DFT-LDA run on rhombohedral Sb2Se3, two-dimensional crystal, 1 ML finished: ionization energy = 5.70 eV; vs experiment: Sb2Se3 (orthorhombic, Pbnm setting, Pnma): ionisation energy = 5.13 eV ((100) face, XPS valence band edge and secondary electron cut-off)
DFT (PBE) run on roquesite (CuInS2), (1 1 0) surface plane, t_film = 7.9 Å finished: ionization energy = 5.12 eV; vs experiment: CuInS2 (I-42d): ionisation energy = 5.05 eV
HSE06 hybrid DFT run on α-cristobalite SiO2 (P41212), (001) surface, 8.9 Å film finished: ionization energy = 9.38 eV; vs experiment: SiO2 (amorphous): ionisation energy = 9.4 eV
DFT (PBEsol) run on Al3InN4 (Cm), (010) surface, 8.0 Å film finished: ionization energy = 5.49 eV